Computed values

| Formula | Space group | Case | Functional | Remark | Result | lab value |
|---|---|---|---|---|---|---|
| V2LiO4 | Cm | - | r²SCAN+U | - | largest site-resolved magnetic moment 1.38 μ_B; magnetisation μ0M 0.50 T | - |
| BaGe2S5 | P31m | - | r²SCANh | - | magnetic moment 0.00 μ_B/atom | - |
| K2GeF6 (potassium germanium fluoride) | P-3m1 | - | r²SCAN0 | - | calculated minimum direct band gap 10.41 eV; mass per unit volume 3.54 g/cm³; decomposition energy (negative if stable) -68 meV/atom | density 3.32 g/cm³ |
| HoLiS2 | R-3m | - | HSE06 | 4f levels left out | calculated minimum direct band gap 3.95 eV | - |
| Zn2Ni6CN | P4/mmm | - | r2SCAN | - | bulk modulus K 215 GPa | - |
| Zn2MgPr | Fm-3m | - | PBE | - | modulus of rigidity 32 GPa; Young's modulus (Y) 80 GPa | - |
| MnWO5 | P-1 | - | derived from a Pourbaix diagram (r²SCAN+U, with tabulated energies of ions and oxides) | - | largest thermodynamic driving force for aqueous decomposition at pH 0 over the 1.23 to 1.8 V potential window, normalized per Mn atom 1.16 eV | - |
| HfOS (hafnium oxysulfide) | P6_3mc | - | r²SCAN+rVV10 | - | mean atomic volume 15.6 Å³/atom | - |
| Ni2TeSe3 | P21 | - | r2SCAN | - | largest site-resolved magnetic moment 1.18 μ_B; magnetisation μ0M 0.00 T; spin polarization ratio at the Fermi energy (absolute value) 3 % | - |
| NaScF4 (sodium tetrafluoroscandate) | I4_1/a | - | r2SCAN | - | mean atomic volume 11.8 Å³/atom | NaScF4 (P31): volume 12.50 Å³/atom (293 K, diffraction) |
| BiSbPoS2 | P21/c | - | r²SCAN+rVV10 | - | mean atomic volume 29.3 Å³/atom | - |
| PtTaB | Cmcm | - | PBE | - | calculated electronic band gap 0.00 eV | - |
| TlSbTe2 (thallium antimony ditelluride) | R-3m | gap: HSE06, wavelength: 589, thickness: 500 | an independent-particle absorption spectrum (r²SCAN+rVV10, shifted to HSE06's gap) | - | calculated energy of the absorption threshold above the fundamental gap 0.46 eV; polarization anisotropy of the absorption onset 0.05 eV; linear absorption coefficient at a wavelength of 589 nm 137.37 per μm; photovoltaic efficiency limit for an absorber thickness of 500 nm 5.1 % | - |
| GaAl2CrO6 | Cm | - | r²SCAN+U | - | largest site-resolved magnetic moment 2.40 μ_B; magnetisation μ0M 0.00 T; energy change from FM to the most stable non-FM ordering -10 meV per magnetic atom | - |
| Cd2IrBa | Cmcm | - | r2SCAN | - | mean atomic volume 25.9 Å³/atom | - |
| BaGaSn2 | I4/mmm | - | r2SCAN | - | mean atomic volume 31.5 Å³/atom | - |